First-principles data

compound; space group; system; method; remark; computed minimum vertical band gap [eV]; expt.
GaB2As3; Imm2; +1% biaxial strain in the (001) plane, other dimensions held; HSE06@PBE; -; 1.548; -
Cd2SeSO8; Amm2; -; HSE06 hybrid DFT; -; 4.516; -
NaCl-type GaN; -; -; HSE06 hybrid DFT; -; 3.616; GaN (P63mc): band gap 3.4 eV (bulk)
ordered W0.5Mo0.5O2; P-6m2, no. 187; -; GW (G0W0 from PBE); -; 2.006; -
Si2GeO6; C222; +2% biaxial strain in the (001) plane; PBE+D3(BJ); -; 4.810; -
InGa2PAs2; Imm2, no. 44; biaxially strained by -1% in the (001) plane; rSCAN; -; 0.802; -
ordered W0.5Mo0.5Se2; -; two-dimensional (2D) nanosheet, biaxial in-plane strain ε = +1%; DFT (PBE); -; 1.496; -
Cd2ZnTe3; Imm2, no. 44; -; DFT (PBE); -; 0.673; -
ordered Ga0.4Al0.6As; R3m, no. 160; -; HSE06 hybrid DFT; -; 2.144; -
Sr2HfSnO6; Fm-3m, no. 225; -; DFT (PBEsol); -; 3.993; -
YTaO4; I-4m2, no. 119; -; HSE06@PBE; -; 4.854; YTaO4 (C2/c): optical gap 5.0 eV (single crystal, absorption edge from Tauc plots of polarized transmittance)
GaBP2; R3m; +2% biaxial strain in the (0001) plane; HSE06@PBE; -; 1.791; -
Bi2Sb2SeTe5; -; two-dimensional (2D) nanosheet, +3% uniaxial strain along the shortest lattice vector; RPBE; -; 0.883; -
Mg2ZrO4; Imma; +3% uniaxial strain along [010]; HSE06@PBE; -; 6.005; -
SrPbZr2O6; Pmm2, no. 25; -; HSE06@PBE; -; 4.737; -
HfGeSi4N8; Pm, no. 6; -; HSE06@PBE; -; 4.202; -
GeS2; P6222; -; HSE03; -; 1.788; -
SnCdSe2; -; two-dimensional (2D) nanosheet, +1.5% uniaxial strain along the shortest lattice vector; DFT (PBE); -; 1.581; -
Mg5Zn3S7Se; P3m1; -; DFT (PBE); -; 1.957; -
GeSc2SeTe3; Imm2; -0.75% uniaxial strain along [001]; PW91; doubtful: the gap is so narrow that the bands may be crossed or inverted; 0.226; -
InAlO3; R32, no. 155; -; HSEsol; -; 4.151; -
RbKAs2F12; P-1, no. 2; biaxially strained by -0.8% in the (001) plane; vdW-DF-cx; -; 5.228; -
Mo2WO9; P-3m1, no. 164; at p = 7.5 GPa; HSE06 hybrid DFT; -; 1.347; -
BaSrHf2O6; P4/mmm, no. 123; -; GW (G0W0 from PBE); -; 5.446; -